Simulation summary

Q: What does HSE06 hybrid DFT give for Se replacing O (Se(O)) (site 1 of 3) in a sheet of AsO2 (arsenic dioxide) (1 in 16)?
A: The theoretical largest spacing between adjacent energy levels near the Fermi level is 4.549 eV and the theoretical electronic gap between occupied and empty levels is 4.549 eV.

Task: estimate the HSE06 hybrid DFT result for S replacing O (S(O)) (2-fold site) in In2TiO5 (indium titanate) in Cmcm (1 in 30).
Answer: theoretical largest spacing between adjacent energy levels near the Fermi level 3.588 eV and theoretical electronic gap between occupied and empty levels 3.588 eV

Q: What does r²SCAN+rVV10 give for As2 Ca1 Rb2 Sr1 in P-4m2?
A: The theoretical largest spacing between adjacent energy levels near the Fermi level is 1.550 eV and the theoretical electronic gap between occupied and empty levels is 1.550 eV.

Q: What does HISS give for Ag1 La5 Se8 in I-4?
A: The theoretical largest spacing between adjacent energy levels near the Fermi level is 2.457 eV and the theoretical electronic gap between occupied and empty levels is 2.457 eV.

Task: estimate the r²SCAN0 result for Hf3 S9 Se1 Zr2 in P3m1.
Answer: theoretical largest spacing between adjacent energy levels near the Fermi level 2.075 eV and theoretical electronic gap between occupied and empty levels 2.075 eV

Q: What does SCAN0 give for N substituting for O (site 2 of 3) in ZrMoO5 in C2/c (5% N) (remark: doubtful)?
A: The theoretical largest spacing between adjacent energy levels near the Fermi level is 3.818 eV.

Q: What does revM06 give for Ca replacing vanadium (Ca(V)) in O5 V1 Y2 in C2/c (1 in 4) (remark: doubtful)?
A: The theoretical largest spacing between adjacent energy levels near the Fermi level is 4.850 eV.

Experiment gives ZrSiO4 (I41/amd) a band gap of 7.1 eV (estimate from synchrotron-excited luminescence spectra).
Task: estimate the r2SCAN meta-GGA result for zircon-type ZrSiO4.
Answer: theoretical largest spacing between adjacent energy levels near the Fermi level 5.227 eV and theoretical electronic gap between occupied and empty levels 5.227 eV

Q: What does r²SCAN0 give for K2UO4 (potassium uranate) in I4/mmm?
A: The theoretical largest spacing between adjacent energy levels near the Fermi level is 5.016 eV and the theoretical electronic gap between occupied and empty levels is 5.016 eV.

Measurements on GeO2 (rutile, P42/mnm) find a band gap of 4.68 eV.
Q: What does HSE06 hybrid DFT give for GeO2 (germanium dioxide) in Ima2?
A: The theoretical largest spacing between adjacent energy levels near the Fermi level is 5.649 eV and the theoretical electronic gap between occupied and empty levels is 5.649 eV.

Q: What does HSE06 hybrid DFT give for Cl replacing Se (Cl(Se)) (next to 3 Cd and 1 Ga) in Ag1 Cd2 Ga1 S2 Se2 in Cm (1 in 8)?
A: The theoretical largest spacing between adjacent energy levels near the Fermi level is 0.738 eV and the theoretical electronic gap between occupied and empty levels is 0.000 eV.

Q: What does r2SCAN meta-GGA give for Na replacing Ag (Na(Ag)) (site 2 of 2) in Ag3AsS4 (silver thioarsenate) in Pmn21 (1 in 12)?
A: The theoretical largest spacing between adjacent energy levels near the Fermi level is 0.895 eV and the theoretical electronic gap between occupied and empty levels is 0.895 eV.

Task: estimate the DFT-LDA result for ZnSiO3 in Pnma.
Answer: theoretical largest spacing between adjacent energy levels near the Fermi level 3.838 eV and theoretical electronic gap between occupied and empty levels 3.838 eV

Q: What does HSE06 hybrid DFT give for Br6 Cs2 Po1 in Fm-3m?
A: The theoretical largest spacing between adjacent energy levels near the Fermi level is 3.336 eV and the theoretical electronic gap between occupied and empty levels is 3.336 eV.

Q: What does DFT (PBEsol) give for a neutral missing I atom (v(I)) (site 2 of 2) in Cl2 I2 Nb1 in Immm (40-atom cell)?
A: The theoretical largest spacing between adjacent energy levels near the Fermi level is 0.803 eV and the theoretical electronic gap between occupied and empty levels is 0.000 eV.

Q: What does r²SCAN+D3(BJ)-ATM give for Mg replacing Li (Mg(Li)) in Li1 O8 Sb3 in P21/c (1 in 4)?
A: The theoretical largest spacing between adjacent energy levels near the Fermi level is 1.790 eV and the theoretical electronic gap between occupied and empty levels is 0.000 eV.

Task: estimate the TASK result for Ru replacing Ge (Ru(Ge)) in MgGeAs2 (magnesium germanium arsenide) in I-42d (1 in 8).
Answer: theoretical largest spacing between adjacent energy levels near the Fermi level 0.748 eV and theoretical electronic gap between occupied and empty levels 0.748 eV

Q: What does DFT (PBEsol) give for As substituting for S (2-fold site) in NaBS2 in R-3c (1 in 24)?
A: The theoretical largest spacing between adjacent energy levels near the Fermi level is 1.892 eV and the theoretical electronic gap between occupied and empty levels is 0.304 eV.

Q: What does r²SCAN+D4 give for neutral interstitial H (H(i)) in Cd2 S7 Zn5 in R3m (42-atom cell) (remark: doubtful: the moment doesn't fit the electron count, so bands are partly filled on this k-mesh)?
A: The theoretical largest spacing between adjacent energy levels near the Fermi level is 1.636 eV and the theoretical electronic gap between occupied and empty levels is 0.000 eV.

Q: What does HSEsol give for a neutral C antisite on the Si site (C(Si)) (site 3 of 7) in C1 Si13 in Imm2 (28-atom cell)?
A: The theoretical largest spacing between adjacent energy levels near the Fermi level is 0.504 eV and the theoretical electronic gap between occupied and empty levels is 0.504 eV.

Task: estimate the DFT-LDA result for a neutral Bi vacancy (site 2 of 3) in Bi3SbSTe5 in Cm (30-atom cell) (remark: doubtful: the moment doesn't fit the electron count, so bands are partly filled on this k-mesh).
Answer: theoretical largest spacing between adjacent energy levels near the Fermi level 0.401 eV and theoretical electronic gap between occupied and empty levels 0.000 eV

Q: What does HSE06 hybrid DFT give for a neutral missing In atom (v(In)) in In1 La1 Sr2 Te4 in P2/m (32-atom cell)?
A: The theoretical largest spacing between adjacent energy levels near the Fermi level is 0.561 eV and the theoretical electronic gap between occupied and empty levels is 0.000 eV.

Q: What does HSEsol give for a neutral Se vacancy (site 1 of 4) in SnPt2S2Se4 in Cm (36-atom cell) (remark: doubtful)?
A: The theoretical largest spacing between adjacent energy levels near the Fermi level is 0.696 eV.

In the lab, undoped ZnP2 (black modification (type 2), P21/c) shows a band gap of 1.6 eV (single crystal, 2 K, from D exciton series, E perpendicular to c).
Task: estimate the r2SCAN meta-GGA result for In substituting for Zn (site 1 of 2) in β-ZnP2 in P21/c (1 in 8).
Answer: theoretical largest spacing between adjacent energy levels near the Fermi level 0.879 eV and theoretical electronic gap between occupied and empty levels 0.000 eV